crystal  space group  case  method  remark  result  measured
SrCa$_{2}$In$_{3}$Bi$_{6}$  C2/m, No. 12  -  HSE06  -  calculated band gap 0.00 eV  -
Ag$_{2}$Al$_{2}$Se$_{2}$TeS  P1, No. 1  at 6 gigapascals  PBEsol  without LO-TO splitting  highest zone-center phonon frequency 451 cm-1  -
Sn$_{2}$TaNbO$_{7}$  Cm, No. 8  +3% uniaxial deformation along [001], cell otherwise fixed  r2SCAN  -  lowest optical phonon at the zone centre (negative if imaginary) 58.33 cm⁻¹; mean electronic relative permittivity 5.455; long-wavelength refractive index (mean over directions) 2.336  -
strontium peroxide  Immm, No. 71  -2% uniaxial strain parallel to [100]  PBEsol  -  calculated smallest direct gap 2.089 eV  -
Mg$_{4}$La$_{5}$Y$_{3}$  I4/mmm, No. 139  -  r2SCAN+SOC  -  volume 31.8 Å³/atom  -
In$_{3}$Al$_{2}$P$_{3}$As$_{2}$  Imm2, No. 44  ε$_{biax}$ = +2% in the (001) plane, all other strains zero  HSE06  -  calculated smallest direct gap 1.408 eV; energy relative to the unstrained cell 9.514 meV/atom; mean in-plane stress, positive in tension 2.985 GPa  -
Co4CuAgAl4  Pm  -  HSE06  doubtful: the cell isn't fully relaxed  density of states within about 0.4 eV of the Fermi level 0.276 states/eV per atom; spin polarisation near the Fermi level -10.22 %; largest spin moment on one atom 1.944 μB; energy of mixing from Co2AgAl2 and Co2CuAl2 in the R3m structure 34.64 meV/atom  -
Sr3Sc2O5Se  P4/mmm  -  PBEsol  doubtful: two programs disagree under PBEsol  birefringence (extraordinary less ordinary index) -0.012  -
AgInTeSe  I212121  -  WC  -  volume 30.7 Å³/atom  -
LaNb$_{2}$Ru$_{3}$  P4/mmm, No. 123  under biaxial strain of +2.4% in the (100) plane  r2SCAN+SOC  -  volume 18.6 Å³/atom  -
In$_{3}$GaP$_{2}$As$_{2}$  P3m1, No. 156  -  rev-vdW-DF2  doubtful: it includes the strain energy of another functional's geometry  formation energy -0.20 eV/atom  -
BaSrPdAg  Amm2, No. 38  under biaxial strain of +2% in the (001) plane  PBEsol  -  volume 30.4 Å³/atom  -
Cs2K2ZnBi2  R-3m  -  LDA  -  formation energy -0.39 eV/atom  -
PtCu$_{2}$  C2/m, No. 12  -  SevenNet-0 (machine-learned potential)  -  lowest optical phonon at the zone centre (negative if imaginary) 81.06 cm⁻¹  -
Al$_{5}$As$_{2}$Bi$_{3}$  R3m, No. 160  in the unit cell of Al$_{5}$As$_{2}$Sb$_{3}$  PBEsol  without LO-TO splitting  highest zone-center phonon frequency 366 cm-1  -
LaOs$_{2}$Al$_{2}$B  P4/mmm, No. 123  -  r2SCAN  -  lattice constant a 4.231 Å; lattice constant c 5.653 Å; density 9.585 g/cm³; mean distance to the nearest neighbour 2.383 Å  a = 4.207, c = 5.634 Å (single crystal)
YInW2O8  P-3m1  -  PET-OMat-S (machine-learned potential)  -  shear modulus (Hill average) 10.11 GPa; Young's modulus (Hill average) 27.06 GPa; elastic constant C11 64.82 GPa; elastic constant C12 34.28 GPa; elastic constant C13 13.93 GPa; elastic constant C33 28.51 GPa  -
Ba$_{2}$CaRuS$_{6}$  I4/m, No. 87  -  SevenNet-l3i5 (machine-learned potential)  without LO-TO splitting  highest zone-center phonon frequency 321 cm-1  -
NiAs-type scandium monotelluride  -  +2% uniaxial deformation along [1-100], cell otherwise fixed  HISS  -  calculated band gap 0.00 eV  -
wurtzite boron nitride  -  under biaxial strain of +0.5% in the (11-20) plane  HSE06  -  calculated smallest direct gap 9.888 eV  BN (hexagonal (layered), P63/mmc): smallest direct gap = 6.42 eV (film, 300 K, photocurrent excitation spectroscopy)
PtAu$_{3}$Al$_{8}$  Pm-3m, No. 221  -  PBEsol  -  volume 17.8 Å³/atom  -
yttrium orthoaluminate  R32, No. 155  -  mBJ  -  mean electron effective mass 0.98 m_e  -
YSi$_{2}$TaS$_{8}$  I-4m2, No. 119  -  HSE06  -  calculated band gap 1.75 eV  -
Li2TlPBr6  R-3  -  optPBE-vdW  -  volume 30.5 Å³/atom  -